Computed values

HSE06+D3 gives monoclinic ClF (chlorine monofluoride) (P21/c, No. 14) (remark: without LO-TO splitting) a highest optical phonon frequency at Γ of 783 cm⁻¹. HSE06 predicts that TaNb (Fd-3m) (remark: without LO-TO splitting) has a highest optical phonon frequency at Γ of 205 cm⁻¹. r²SCAN gives La4Se3O4 (Amm2) (-2.4% biaxial strain in the (010) plane) (remark: without LO-TO splitting) a highest optical phonon frequency at Γ of 493 cm⁻¹. LDA gives CaF2-type nickel disilicide (+1.5% biaxial strain in the (110) plane) (remark: without LO-TO splitting) a highest optical phonon frequency at Γ of 346 cm⁻¹. PBEsol gives monoclinic CuZr2 (C2/m, No. 12) (at 7.5 GPa) (remark: without LO-TO splitting) a highest optical phonon frequency at Γ of 262 cm⁻¹. PET-OMat-S (machine-learned potential) predicts that tetragonal Co4CuY5 (P4/mmm, No. 123) (remark: without LO-TO splitting) has a highest optical phonon frequency at Γ of 204 cm⁻¹. r²SCAN predicts that trigonal F6LiRu (P312, No. 149) (+1.2% biaxial strain in the (0001) plane) (remark: without LO-TO splitting) has a highest optical phonon frequency at Γ of 652 cm⁻¹. PBEsol predicts that trigonal BiCd4 (P-3m1, No. 164) (on the lattice of In4Bi) (remark: without LO-TO splitting) has a highest optical phonon frequency at Γ of 97 cm⁻¹. LDA predicts that NaCaP (P4/nmm) (remark: without LO-TO splitting) has a highest optical phonon frequency at Γ of 276 cm⁻¹. PBEsol gives tetragonal BeLiO4V (I-4, No. 82) (remark: without LO-TO splitting) a highest optical phonon frequency at Γ of 876 cm⁻¹. PBEsol gives tetragonal Ba2F2OSe2V2 (I4/mmm, No. 139) (remark: not the ground state; doubtful: it relaxed to a cell whose proportions differ from the given one's by over 8%; without LO-TO splitting) a highest optical phonon frequency at Γ of 454 cm⁻¹. r²SCAN predicts that Ru2AlGa (P4/mmm) (remark: without LO-TO splitting) has a highest optical phonon frequency at Γ of 331 cm⁻¹. PBEsol predicts that cubic CoInNiSc (F-43m, No. 216) (on the lattice of ScIrCoIn) (remark: without LO-TO splitting) has a highest optical phonon frequency at Γ of 231 cm⁻¹. vdW-DF-C09 gives orthorhombic C3Ca3Se (Cmmm, No. 65) (+1.5% uniaxial strain along [010], other dimensions held) (remark: without LO-TO splitting) a highest optical phonon frequency at Γ of 1649 cm⁻¹. Experiment gives unstrained ZrGeO4 (I41/a) a highest zone-centre phonon of 802 cm⁻¹ (powder, Raman spectroscopy). PBEsol predicts that ZrGeO4 (I41/a) (+4.5% biaxial strain in the (001) plane) (remark: without LO-TO splitting) has a highest optical phonon frequency at Γ of 700 cm⁻¹. r²SCAN gives cubic MoO6Ra2Y (Fm-3m, No. 225) (remark: without LO-TO splitting) a highest optical phonon frequency at Γ of 750 cm⁻¹. HISS gives rhombohedral F6MoZn (R-3, No. 148) (remark: without LO-TO splitting) a highest optical phonon frequency at Γ of 684 cm⁻¹. PBEsol predicts that cubic AlAuLiY (F-43m, No. 216) (remark: without LO-TO splitting) has a highest optical phonon frequency at Γ of 340 cm⁻¹. PBEsol gives tetragonal AlW4 (I4/m, No. 87) (remark: without LO-TO splitting) a highest optical phonon frequency at Γ of 315 cm⁻¹. Stillinger-Weber (force field) gives rhombohedral CdS3Te2Zn4 (R3m, No. 160) (at 2 GPa) (remark: without LO-TO splitting) a highest optical phonon frequency at Γ of 451 cm⁻¹. As measured, MgSiO3 (R-3) at ambient pressure has a highest zone-centre phonon of 802 cm⁻¹ (powder, 293 K, Raman spectroscopy). r²SCAN predicts that rhombohedral MgSiO3 (magnesium metasilicate) (R3c, No. 161) (at 6 GPa) (remark: without LO-TO splitting) has a highest optical phonon frequency at Γ of 887 cm⁻¹. HSE06 gives tetragonal HfRuSi2Ti (I-4m2, No. 119) (on the lattice of HfRuNiSi2) (remark: without LO-TO splitting) a highest optical phonon frequency at Γ of 664 cm⁻¹. PET-MAD-S 1.6 (machine-learned potential) predicts that AlBN2 (P-4m2) (remark: without LO-TO splitting) has a highest optical phonon frequency at Γ of 961 cm⁻¹. Experiment gives unstrained NbS2 (3-layer polytype, R3m) a highest zone-centre phonon of 450 cm⁻¹ (Raman spectroscopy). r²SCAN+D3(BJ) predicts that 2H-niobium disulfide (+1% uniaxial strain along [11-20]) (remark: without LO-TO splitting) has a highest optical phonon frequency at Γ of 405 cm⁻¹. BEEF-vdW predicts that tetragonal CoMo (P4/mmm, No. 123) (+2% biaxial strain in the (001) plane, other dimensions held) (remark: without LO-TO splitting) has a highest optical phonon frequency at Γ of 209 cm⁻¹. PBEsol gives rhombohedral As2GaIn4P3 (R3m, No. 160) (remark: without LO-TO splitting) a highest optical phonon frequency at Γ of 326 cm⁻¹. PBEsol+D3 gives monoclinic CH2ClF (chlorofluoromethane) (P21, No. 4) (remark: without LO-TO splitting) a highest optical phonon frequency at Γ of 3061 cm⁻¹. r²SCAN predicts that rhombohedral Cl6HgPb (R-3, No. 148) (remark: without LO-TO splitting) has a highest optical phonon frequency at Γ of 265 cm⁻¹. PBEsol gives SrSn4Se5 (Immm) (-2% uniaxial strain along [010]) (remark: without LO-TO splitting) a highest optical phonon frequency at Γ of 205 cm⁻¹. Experiment gives unstrained AgGaO2 (3-layer polytype, R-3m) a highest zone-centre phonon of 674 cm⁻¹ (powder, Raman). PBEsol predicts that alpha-AgGaO2 (R-3m) (+3% shear strain between [11-20] and [0001]) (remark: without LO-TO splitting) has a highest optical phonon frequency at Γ of 652 cm⁻¹. PET-OMat-S (machine-learned potential) predicts that orthorhombic CoNi4Pd (Cmmm, No. 65) (+0.75% biaxial strain in the (001) plane) (remark: without LO-TO splitting) has a highest optical phonon frequency at Γ of 259 cm⁻¹. HISS gives cubic AlCoPtZr (F-43m, No. 216) (remark: not the ground state; without LO-TO splitting) a highest optical phonon frequency at Γ of 271 cm⁻¹.